First-principles data

Cu2InGa3 (P-4m2); r2SCAN meta-GGA (remark: metallic, and in good metals electrons carry most of the heat); K/μ: 2.51; longitudinal acoustic velocity: 4.20 km/s; speed of sound (transverse waves): 2.14 km/s; average sound velocity: 2.40 km/s; Debye temperature θD: 277 K; amorphous limit of the lattice thermal conductivity: 0.71 W/(m K)
C12H10Cl2N2Zn (P-1, No. 2); r2SCAN+rVV10; K/μ: 1.91; longitudinal acoustic velocity: 3.57 km/s; speed of sound (transverse waves): 1.99 km/s; average sound velocity: 2.21 km/s; Debye temperature θD: 298 K; amorphous limit of the lattice thermal conductivity: 0.86 W/(m K)
TaW2Cr (F-43m, No. 216); r2SCAN meta-GGA (remark: metallic, and in good metals electrons carry most of the heat); K/μ: 2.44; longitudinal acoustic velocity: 5.10 km/s; speed of sound (transverse waves): 2.62 km/s; average sound velocity: 2.94 km/s; Debye temperature θD: 352 K; amorphous limit of the lattice thermal conductivity: 0.93 W/(m K)
Ta2Co3Ge (P6_3/mmc, No. 194); r2SCAN meta-GGA (remark: metallic, and in good metals electrons carry most of the heat); K/μ: 2.03; longitudinal acoustic velocity: 5.29 km/s; speed of sound (transverse waves): 2.88 km/s; average sound velocity: 3.21 km/s; Debye temperature θD: 408 K; amorphous limit of the lattice thermal conductivity: 1.1 W/(m K)
CaFeAgP (P4/nmm, No. 129); r2SCAN meta-GGA (remark: metallic, and in good metals electrons carry most of the heat); K/μ: 2.66; longitudinal acoustic velocity: 4.30 km/s; speed of sound (transverse waves): 2.15 km/s; average sound velocity: 2.41 km/s; Debye temperature θD: 269 K; amorphous limit of the lattice thermal conductivity: 0.67 W/(m K)
BaCuMgF7 (P21/c); r2SCAN meta-GGA; K/μ: 1.92; longitudinal acoustic velocity: 4.91 km/s; speed of sound (transverse waves): 2.72 km/s; average sound velocity: 3.04 km/s; Debye temperature θD: 387 K; amorphous limit of the lattice thermal conductivity: 1.1 W/(m K)
Bi2MgSnO6 (R3, No. 146); r2SCAN meta-GGA; K/μ: 2.12; longitudinal acoustic velocity: 4.30 km/s; speed of sound (transverse waves): 2.31 km/s; average sound velocity: 2.58 km/s; Debye temperature θD: 324 K; amorphous limit of the lattice thermal conductivity: 0.88 W/(m K)
Ca2HgO2Br2 (C2/m, No. 12); r2SCAN meta-GGA; K/μ: 4.81; longitudinal acoustic velocity: 3.38 km/s; speed of sound (transverse waves): 1.36 km/s; average sound velocity: 1.54 km/s; Debye temperature θD: 166 K; amorphous limit of the lattice thermal conductivity: 0.44 W/(m K)
CuScS2 (P3m1, No. 156); r2SCAN meta-GGA; K/μ: 2.22; longitudinal acoustic velocity: 6.06 km/s; speed of sound (transverse waves): 3.22 km/s; average sound velocity: 3.60 km/s; Debye temperature θD: 408 K; amorphous limit of the lattice thermal conductivity: 1.0 W/(m K)
Ba2AuAl7 (P4mm, No. 99); r2SCAN meta-GGA (remark: metallic, and in good metals electrons carry most of the heat); K/μ: 1.67; longitudinal acoustic velocity: 4.80 km/s; speed of sound (transverse waves): 2.77 km/s; average sound velocity: 3.07 km/s; Debye temperature θD: 321 K; amorphous limit of the lattice thermal conductivity: 0.71 W/(m K)
ZrPdZn2 (F-43m, No. 216); r2SCAN meta-GGA (remark: metallic, and in good metals electrons carry most of the heat); K/μ: 4.29; longitudinal acoustic velocity: 4.56 km/s; speed of sound (transverse waves): 1.92 km/s; average sound velocity: 2.18 km/s; Debye temperature θD: 257 K; amorphous limit of the lattice thermal conductivity: 0.73 W/(m K)
SrMgInSn2 (I-4m2, No. 119); r2SCAN meta-GGA (remark: metallic, and in good metals electrons carry most of the heat); K/μ: 4.50; longitudinal acoustic velocity: 3.19 km/s; speed of sound (transverse waves): 1.32 km/s; average sound velocity: 1.49 km/s; Debye temperature θD: 145 K; amorphous limit of the lattice thermal conductivity: 0.34 W/(m K)
Y2Rh5SnSi2 (P4/mbm, No. 127); r2SCAN meta-GGA (remark: metallic, and in good metals electrons carry most of the heat); K/μ: 2.45; longitudinal acoustic velocity: 5.36 km/s; speed of sound (transverse waves): 2.76 km/s; average sound velocity: 3.09 km/s; Debye temperature θD: 360 K; amorphous limit of the lattice thermal conductivity: 0.93 W/(m K)
Sc6Mg2ON (Fm-3m, No. 225); r2SCAN meta-GGA (remark: metallic, and in good metals electrons carry most of the heat); K/μ: 1.30; longitudinal acoustic velocity: 7.68 km/s; speed of sound (transverse waves): 4.73 km/s; average sound velocity: 5.22 km/s; Debye temperature θD: 591 K; amorphous limit of the lattice thermal conductivity: 1.4 W/(m K)
LaAuZn3 (Cmcm, No. 63); r2SCAN meta-GGA (remark: metallic, and in good metals electrons carry most of the heat); K/μ: 4.45; longitudinal acoustic velocity: 3.52 km/s; speed of sound (transverse waves): 1.47 km/s; average sound velocity: 1.66 km/s; Debye temperature θD: 182 K; amorphous limit of the lattice thermal conductivity: 0.49 W/(m K)
MgNiFe4O8 (R3m, No. 160); r2SCAN+U; K/μ: 2.49; longitudinal acoustic velocity: 7.62 km/s; speed of sound (transverse waves): 3.90 km/s; average sound velocity: 4.37 km/s; Debye temperature θD: 591 K; amorphous limit of the lattice thermal conductivity: 1.8 W/(m K)
InTiSbO6 (P-31c, No. 163); r2SCAN meta-GGA; K/μ: 2.19; longitudinal acoustic velocity: 6.88 km/s; speed of sound (transverse waves): 3.67 km/s; average sound velocity: 4.10 km/s; Debye temperature θD: 537 K; amorphous limit of the lattice thermal conductivity: 1.5 W/(m K)
Ba3Sc2O7 (I4/mmm, No. 139); r2SCAN meta-GGA (remark: metallic, and in good metals electrons carry most of the heat); K/μ: 2.34; longitudinal acoustic velocity: 5.59 km/s; speed of sound (transverse waves): 2.92 km/s; average sound velocity: 3.26 km/s; Debye temperature θD: 387 K; amorphous limit of the lattice thermal conductivity: 1.0 W/(m K)
Zr4Ir2N (Fd-3m, No. 227); r2SCAN meta-GGA (remark: metallic, and in good metals electrons carry most of the heat); K/μ: 2.46; longitudinal acoustic velocity: 5.34 km/s; speed of sound (transverse waves): 2.74 km/s; average sound velocity: 3.07 km/s; Debye temperature θD: 354 K; amorphous limit of the lattice thermal conductivity: 0.91 W/(m K)
Bi2S3 (bismuth sulfide) (R-3m, No. 166); r2SCAN+rVV10; K/μ: 1.65; longitudinal acoustic velocity: 3.13 km/s; speed of sound (transverse waves): 1.81 km/s; average sound velocity: 2.01 km/s; Debye temperature θD: 202 K; amorphous limit of the lattice thermal conductivity: 0.43 W/(m K); vs measured: Bi2S3 (Pnma): longitudinal speed of sound 2.864 km/s, transverse speed of sound 1.6 km/s, mean speed of sound 1.781 km/s
LaY3As4 (Cmmm, No. 65); r2SCAN+rVV10 (remark: metallic, and in good metals electrons carry most of the heat); K/μ: 1.49; longitudinal acoustic velocity: 5.16 km/s; speed of sound (transverse waves): 3.07 km/s; average sound velocity: 3.40 km/s; Debye temperature θD: 343 K; amorphous limit of the lattice thermal conductivity: 0.72 W/(m K)
Mg2MnSnO6 (R3, No. 146); r2SCAN+U; K/μ: 1.74; longitudinal acoustic velocity: 8.06 km/s; speed of sound (transverse waves): 4.60 km/s; average sound velocity: 5.11 km/s; Debye temperature θD: 700 K; amorphous limit of the lattice thermal conductivity: 2.0 W/(m K)
Cu2MnGaSe4 (I-4, No. 82); r2SCAN meta-GGA (remark: metallic, and in good metals electrons carry most of the heat); K/μ: 3.25; longitudinal acoustic velocity: 4.15 km/s; speed of sound (transverse waves): 1.94 km/s; average sound velocity: 2.18 km/s; Debye temperature θD: 232 K; amorphous limit of the lattice thermal conductivity: 0.57 W/(m K)
devitrite (Na2Ca3Si6O16); r2SCAN meta-GGA; K/μ: 1.84; longitudinal acoustic velocity: 6.78 km/s; speed of sound (transverse waves): 3.80 km/s; average sound velocity: 4.23 km/s; Debye temperature θD: 532 K; amorphous limit of the lattice thermal conductivity: 1.4 W/(m K)
TiCo8 (I4/mmm, No. 139); r2SCAN meta-GGA (remark: metallic, and in good metals electrons carry most of the heat); K/μ: 2.26; longitudinal acoustic velocity: 6.03 km/s; speed of sound (transverse waves): 3.18 km/s; average sound velocity: 3.56 km/s; Debye temperature θD: 472 K; amorphous limit of the lattice thermal conductivity: 1.4 W/(m K)
ErCr4Al8 (I4/mmm, No. 139); r2SCAN meta-GGA (remark: metallic, and in good metals electrons carry most of the heat); K/μ: 1.14; longitudinal acoustic velocity: 6.75 km/s; speed of sound (transverse waves): 4.29 km/s; average sound velocity: 4.72 km/s; Debye temperature θD: 557 K; amorphous limit of the lattice thermal conductivity: 1.3 W/(m K)
TbWC2 (Pnma, No. 62); r2SCAN meta-GGA (remark: metallic, and in good metals electrons carry most of the heat); K/μ: 1.80; longitudinal acoustic velocity: 5.71 km/s; speed of sound (transverse waves): 3.23 km/s; average sound velocity: 3.59 km/s; Debye temperature θD: 453 K; amorphous limit of the lattice thermal conductivity: 1.2 W/(m K)
Ba2SrBi2 (Ibam, No. 72); r2SCAN+rVV10; K/μ: 2.25; longitudinal acoustic velocity: 2.68 km/s; speed of sound (transverse waves): 1.41 km/s; average sound velocity: 1.58 km/s; Debye temperature θD: 131 K; amorphous limit of the lattice thermal conductivity: 0.24 W/(m K)
RhAsS (Pca21); r2SCAN meta-GGA; K/μ: 1.53; longitudinal acoustic velocity: 6.39 km/s; speed of sound (transverse waves): 3.78 km/s; average sound velocity: 4.19 km/s; Debye temperature θD: 491 K; amorphous limit of the lattice thermal conductivity: 1.2 W/(m K)
Sc3Ge2 (R-3, No. 148); r2SCAN meta-GGA (remark: metallic, and in good metals electrons carry most of the heat); K/μ: 1.49; longitudinal acoustic velocity: 5.84 km/s; speed of sound (transverse waves): 3.47 km/s; average sound velocity: 3.84 km/s; Debye temperature θD: 415 K; amorphous limit of the lattice thermal conductivity: 0.94 W/(m K)
ScHf4Co5 (P4/mmm); r2SCAN meta-GGA (remark: metallic, and in good metals electrons carry most of the heat); K/μ: 1.71; longitudinal acoustic velocity: 4.78 km/s; speed of sound (transverse waves): 2.74 km/s; average sound velocity: 3.05 km/s; Debye temperature θD: 361 K; amorphous limit of the lattice thermal conductivity: 0.90 W/(m K)
Ag3BiSe3 (R-3, No. 148); r2SCAN+rVV10; K/μ: 2.18; longitudinal acoustic velocity: 2.83 km/s; speed of sound (transverse waves): 1.51 km/s; average sound velocity: 1.68 km/s; Debye temperature θD: 174 K; amorphous limit of the lattice thermal conductivity: 0.39 W/(m K)